Calculations on Mo₂V₄MnTi in Pmmn ((001) biaxial strain, ε = -0.8%) with r2SCAN yield a mean atomic volume of 13.8 A^3/atom. Calculations on C₅H₁₁NO₂ in P2₁/c (pressure: 4 GPa) with r2SCAN+D3(BJ)-ATM yield a mean atomic volume of 6.8 A^3/atom. Experiment gives C5H11NO2 (P21/c) at ambient pressure a volume of 8.79 Å³/atom (100 K, diffraction). With PBEsol, we obtain for Mn3FePd4 in P2/m (+1% biaxial strain in the (001) plane) a mean atomic volume of 14.2 A^3/atom. Calculations on CsKHgPb in Ama2 with HSE06 yield a mean atomic volume of 44.9 A^3/atom. Calculations on W₂C in P3̄1m ((112̄0) biaxial strain, ε = -2%) with MACE-MPA-0 (machine-learned potential) yield a mean atomic volume of 12.5 A^3/atom. Calculations on Li₂Na₂SeTe in P4mm with HSE06 yield a mean atomic volume of 22.4 A^3/atom. With PET-MAD-S 1.6 (machine-learned potential), we obtain for HgCdSTe in R3m a mean atomic volume of 30.4 A^3/atom. Calculations on Zr₆CN₅ in C2/m (+1% [010] uniaxial strain) with r2SCAN yield a mean atomic volume of 12.3 A^3/atom. Calculations on Al₂Co₄Si₃Ge in Cm (pressure: 15 GPa) with r2SCAN yield a mean atomic volume of 11.5 A^3/atom. With PET-OMat-S (machine-learned potential), we obtain for Al₈Ni₂Rh₄PtIr in Imm2 a mean atomic volume of 13.4 A^3/atom. Calculations on In3Ga2P2Sb3 in R3m with PET-OMat-S (machine-learned potential) yield a mean atomic volume of 30.0 A^3/atom. With PBEsol, we obtain for NiWSb2 in P63/mmc a mean atomic volume of 18.4 A^3/atom. Calculations on Al₃Pt₂ in P3̄m1 (+1% [112̄0] uniaxial strain) with r2SCAN yield a mean atomic volume of 16.0 A^3/atom. Calculations on ordered Bi₂Se₁.₅Te₁.₅ in R3m (+0.8% [112̄0] uniaxial strain) with BEEF-vdW yield a mean atomic volume of 34.4 A^3/atom. With MACE-MPA-0 (machine-learned potential), we obtain for AlCuPt₂ in P2/m (+2% [001] uniaxial strain) a mean atomic volume of 14.6 A^3/atom. Calculations on MgWN2 in P63/mmc with r2SCAN yield a mean atomic volume of 9.7 A^3/atom. Calculations on C₄Cl₃CoO₄Ge in R3 (pressure: 1 GPa) with rVV10 yield a mean atomic volume of 17.8 A^3/atom. Calculations on Al₃MgSr in I4̄m2 with HISS yield a mean atomic volume of 23.5 A^3/atom. With PET-OMAD-S (machine-learned potential), we obtain for TlLiKSb in R3m a mean atomic volume of 31.2 A^3/atom. With PET-OMAD-S (machine-learned potential), we obtain for GeSc₂S₄ in Cccm a mean atomic volume of 20.0 A^3/atom. With LDA, we obtain for ScGe₂ in Cmcm a mean atomic volume of 17.2 A^3/atom. Calculations on Pd₇Rh₂ in Fmmm with HISS (remark: doubtful) yield a mean atomic volume of 14.9 A^3/atom. Calculations on Ag₄YBa in F4̄3m with PBEsol yield a mean atomic volume of 22.5 A^3/atom. Calculations on Ba2Ag2Bi2Se3S3 in Pm with r2SCAN yield a mean atomic volume of 27.8 A^3/atom.